Computed values

GaSe, ultrathin sheet, biaxially strained in plane by +1.2% by DFT (PBE) => energy difference ΔE with respect to the unstrained lattice 1.977 meV atom⁻¹, mean in-plane 2D stress (positive = tensile) 0.981 N/m
Ta2WRu (P4/mmm) by PET-OMat-S (machine-learned potential) (remark: without LO-TO splitting) => maximum zone-center phonon frequency (no LO-TO splitting) 205 1/cm
CrSBr (Pmmn), alternating spin-up and spin-down (110) planes by rev-vdW-DF2 => density ρ 4.194 g/cm3, mean NN distance 2.423 Å [lab value: CrSBr (Pmmn): density 4.148 g/cm³ (single crystal, 100 K, X-ray density, single-crystal X-ray diffraction)]
Li2SrGeS4 (I-42m), (001) in-plane biaxial strain of +0.8% by GLLB-SC => hole eff. mass (directional harmonic avg.) 0.819 m₀
ordered GaP0.25As0.75 (P-43m) by rSCAN => cell volume per atom 22 Å^3/atom
Ba2CdB6O12 (R-3), shear strain of +3% between the [1-100] and [0001] directions by HSE06@PBE => calculated band gap 6.0 eV [lab value: unstrained Ba2CdB6O12 (R-3): band gap 4.59 eV (powder, UV-vis-NIR diffuse reflectance)]
Ni (Fm-3m) by DFT (r2SCAN) => elastic constant C12 171.8 GPa, elastic constant C44 147.6 GPa, maximum local spin moment 0.821 Bohr magnetons, Hill-averaged Poisson ratio 0.286, vL (polycrystal) 6.264 km/s, S-wave velocity of the polycrystalline material 3.430 km/s [lab value: C12 147 GPa (cubic, single crystal, 298 K), C44 124.2 GPa (single crystal, 300 K), ordered moment 0.62 μB (for Ni, neutron scattering), Poisson's ratio 0.3 (annealed), longitudinal speed of sound 5.6 km/s (approximate), transverse speed of sound 3000 m/s (298 K)]
Ga3P2Sb (P3m1), -3% biaxial strain in the (0001) plane by DFT (PBEsol) => cell volume per atom 22 Å^3/atom